Computed values

Ca$_{2}$ZrTiO$_{6}$ (P4mm) | rigid-ion Morse (force field) (remark: doubtful: it relaxed to a cell whose proportions differ from the given one's by over 8%) | bulk modulus K: 154 GPa
Na3SI (Pm-3m) | HSE06@PBE | calculated E$_{g}$: 3.4 eV
KI (Fm-3m) | r2SCAN | a: 7.095 angstrom | density: 3.087 g/cm^3 | average nearest-neighbor distance: 3.547 angstrom | minimum first-shell distance around K: 3.547 angstrom | maximum first-shell K–neighbour separation r$_{max}$: 3.547 angstrom; vs measured: a = 7.07 Å (298 K), density = 3.13 g/cm³ (B1)
LaIr3 (R-3m), at 8 GPa | LDA | DOS within ~0.4 eV of E$_{F}$: 0.870 states/eV per atom
KH$_{2}$PO$_{3}$S (Cm), +3% biaxial strain in (100), no Poisson relaxation | PBEsol | strain energy per atom: 3.235 meV per atom | average in-plane normal stress (+ tensile, − compressive): 1.417 GPa
Hf3Ge3N8 (Imm2) | HSEsol | calculated smallest valence-to-conduction band gap at the same k-point: 2.123 eV
Au$_{2}$BrI (Amm2) | PBE+D3(BJ) | cell volume per atom: 28 Å³/atom
Au$_{3}$Cu$_{5}$Sn$_{8}$ (Pm), uniaxially strained by +3% along [001] | PBEsol | a: 7.180 angstrom | b lattice parameter: 4.192 angstrom | unit-cell edge length c: 10.70 angstrom | density: 9.580 g/cm^3 | average nearest-neighbor distance: 2.646 angstrom | minimum first-shell distance around Au: 2.642 angstrom
1T-TaSe$_{2}$ (P$\bar{3}$m1), -0.75% (0001) biaxial strain | PBE+D3(BJ) | strain perpendicular to the (0001) plane: 0.412 %
ZnSnO$_{3}$ (R32) | PBE | elastic tensor component C$_{33}$: 230.8 GPa | elastic tensor component C$_{44}$: 46.80 GPa | Poisson's ratio ν$_{H}$ in the Hill approximation: 0.350 | isotropic aggregate V$_{P}$: 5.815 km/s | polycrystalline transverse sound velocity: 2.791 km/s | Debye temperature from elastic constants: 409.2 K
CsScCl$_{4}$ (P4$_{2}$/nmc) | PET-OMat-S+D3(BJ) (machine-learned potential) | cell volume per atom: 37 Å³/atom
c-BP, uniaxially strained by -3% along [110] | GW (G0W0 from PBEsol) | calculated smallest valence-to-conduction band gap at the same k-point: 3.782 eV; vs measured: BP (F-43m): smallest direct gap = 4.25 eV (film, photo- and electroreflectance)
NaCl-type BaTe | PBE | cell volume per atom: 44 Å³/atom; vs measured: volume = 42.62 Å³/atom (diffraction)
AgCuCoSn (Pmm2) | PBEsol | ΔH$_{f}$: 0.1 eV/atom
BaSc$_{2}$Si$_{2}$O$_{8}$ (P$\bar{3}$c1) | MACE-MPA-0 (machine-learned potential) | bulk modulus K: 66 GPa
RbLaF$_{4}$ (R$\bar{3}$m), +0.8% (0001) biaxial strain | MACE-MPA-0+D3(BJ) (machine-learned potential) | strain energy per atom: 0.874 meV per atom | average in-plane normal stress (+ tensile, − compressive): 0.886 GPa
Mn$_{2}$FePtZn$_{4}$ (Pmmm), uniaxially strained by +1% along [100] | PBEsol | cell volume per atom: 13 Å³/atom
SrCaHf2O6 (Amm2) | PBEsol | harmonic mean of the directional hole effective masses: 0.904 mₑ
Ge$_{9}$C (R3m) | GFN1-xTB (tight binding) | DOS within ~0.2 eV of E$_{F}$: 0.117 states/eV per atom | elastic tensor component C$_{11}$: 90.74 GPa | elastic tensor component C$_{12}$: 113.1 GPa | elastic tensor component C$_{13}$: 56.91 GPa | elastic tensor component C$_{33}$: 146.3 GPa | elastic tensor component C$_{44}$: 23.41 GPa
Ni$_{2}$CuSn (Ama2) | LAK | DOS within ~0.2 eV of E$_{F}$: 0.548 states/eV per atom
LiMn$_{2}$S$_{4}$ (Fd$\bar{3}$m), uniaxially strained by -0.75% along [110] | PBE | cell volume per atom: 17 Å³/atom
TiCoIrAl (Pmmm), +1% biaxial strain in the (010) plane | PBE | DOS within ~0.2 eV of E$_{F}$: 0.521 states/eV per atom | average electron speed at the Fermi level: 3.745 10⁵ m/s | average in-plane normal stress (+ tensile, − compressive): 3.190 GPa
Ba$_{2}$OTe (R$\bar{3}$m) | SevenNet-0 (machine-learned potential) | cell volume per atom: 32 Å³/atom; vs measured: Ba2OTe (P4/nmm): volume = 31.49 Å³/atom (200 K, diffraction)
TiSiC$_{2}$ (P6$_{3}$mc), uniaxially strained by -3% along [0001] | PBE0 | calculated smallest valence-to-conduction band gap at the same k-point: 2.848 eV
YInAl$_{2}$As$_{4}$ (P4/mmm) | TPSS | DOS within ~0.2 eV of E$_{F}$: 0.323 states/eV per atom
Ta$_{3}$V$_{3}$B$_{8}$ (Cm) | PBEsol | ΔH$_{f}$: -0.8 eV/atom
Cs$_{2}$SnSiO$_{4}$ (P$\bar{3}$m1) | PBEsol | DOS within ~0.2 eV of E$_{F}$: 0.354 states/eV per atom
MoReS$_{4}$ (P$\bar{6}$m2) | rev-vdW-DF2 | a: 3.175 angstrom | unit-cell edge length c: 12.14 angstrom | density: 6.426 g/cm^3 | average nearest-neighbor distance: 2.408 angstrom
CuIn$_{2}$ (P$\bar{3}$m1) | PET-OMat-S (machine-learned potential) | cell volume per atom: 21 Å³/atom
cubic perovskite PbSnO$_{3}$ (Pm$\bar{3}$m) | GW (G0W0 from PBE) | calculated E$_{g}$: 2.7 eV; vs measured: PbSnO3 (Fd-3m): band gap = 2.8 eV (powder, UV-vis diffuse reflectance)
B$_{4}$N$_{3}$P (P$\bar{4}$3m) | r2SCAN | ΔH$_{f}$: -0.6 eV/atom
In$_{2}$Sb$_{2}$SeTe$_{5}$, two-dimensional (2D) nanosheet | PBE (remark: doubtful: it includes the strain energy of another functional's geometry) | ΔH$_{f}$: -0.2 eV/atom